Calculated properties

r²SCAN+rVV10 run on GeNb₆Pt (space group Pm-3) finished: cell volume per atom = 17.1 Å^3/atom
r²SCAN run on tin(II) orthophosphate (space group P2₁/c) finished: cell volume per atom = 17.3 Å^3/atom [experiment: volume 16.85 Å³/atom (diffraction)]
r²SCAN run on Al₃BaCu₂ (space group P6/mmm) finished: cell volume per atom = 19.2 Å^3/atom
r²SCAN run on GdLa₃O (space group Pm-3m) finished: cell volume per atom = 28.1 Å^3/atom